* La12Zn3Al (space group P4/mmm): HSE12+SOC calculated band gap 0.00 eV
* Zr2AuAg3K4S8 (space group C2): PBE0-1/3 calculated band gap 3.89 eV
* AuLa2LiO2S2 (space group P-4m2): r2SCAN meta-GGA calculated band gap 1.79 eV
* CoIr2Nb (space group P4/mmm): HSE06 hybrid DFT calculated band gap 0.00 eV
* SnZnAg2STe3 (space group Cm), +2% (001) biaxial strain: PBE0 calculated band gap 1.04 eV
* MnYCsCl6 (space group P312): PBEsol+DMFT calculated band gap 4.79 eV
* Ga2AlN3 (space group Cmc21), uniaxial strain ∥ [001]: -1.5%: DFT-LDA calculated band gap 2.83 eV; vs measured: Ga2AlN3 (alloy, P63mc): band gap = 4.09 eV (film, photoluminescence peak)
* C4Cl3CoO4Si (space group R3), uniaxial strain ∥ [11-20]: +1.5%: TASK calculated band gap 4.55 eV